{"formula": "PtCo₃Cu₂", "sg": "Cmmm", "xc": "SevenNet-0 (machine-learned potential)", "heat of formation [eV per atom]": 0.16}
{"formula": "ordered CuBr₀.₅I₀.₅", "sg": "R3m", "xc": "GFN1-xTB (tight binding)", "conduction-band effective mass [m_0]": 0.24}
{"formula": "ordered Al₀.₅Ga₁.₅O₃", "sg": "Cm", "case": "+2% biaxial strain parallel to (010)", "xc": "PBE", "computed Eg (direct) [eV]": 2.457, "observed": "Al0.5Ga1.5O3 (alloy, monoclinic beta, C2/m): band gap 5.15 eV (film, XPS energy loss onset)"}
{"formula": "V4MnSb2", "sg": "I4/mcm", "xc": "PBE", "cell parameter a [Å]": 10.06, "cell length c [Å]": 4.566}
{"formula": "Zn₂N", "sg": "R3̄m", "xc": "r²SCAN+D3(BJ)", "computed Eg [eV]": 0.00}
{"formula": "ordered CoGe₀.₂₅Si₀.₇₅", "sg": "P2₁", "case": "under uniaxial strain of +3.6% in the [010] direction, other dimensions fixed", "xc": "r2SCAN", "mean NN distance [Å]": 2.301, "distance from cobalt to the closest atom in its first coordination shell [Å]": 2.286, "maximum first-shell Co–neighbour separation r_max [Å]": 2.460}
{"formula": "ordered W₀.₅Mo₀.₅", "sg": "R3̄m", "case": "at a pressure of 9 GPa", "xc": "SevenNet-l3i5 (machine-learned potential)", "remark": "doubtful: it relaxed to a cell whose proportions differ from the given one's by over 8%; without LO-TO splitting", "highest phonon wavenumber at q = 0 (without LO–TO splitting) [1/cm]": 183}
{"formula": "1T-TaSe₂", "case": "biaxially strained by -2.25% in the (0001) plane, cell otherwise fixed", "xc": "PBE+D3(BJ)", "DOS near EF (about ±0.2 eV) [states/eV per atom]": 0.444, "average Fermi velocity [10⁵ m/s]": 6.462, "strain energy [meV atom⁻¹]": 12.97, "mean in-plane normal stress in the tension-positive convention [GPa]": -4.352}